Simulation summary

K2SnAs2S6 (space group P-3, #147)
functional: r2SCAN+rVV10
V/N: 25.2 Å³ per atom
experiment: volume = 25.59 Å³/atom (293 K, diffraction)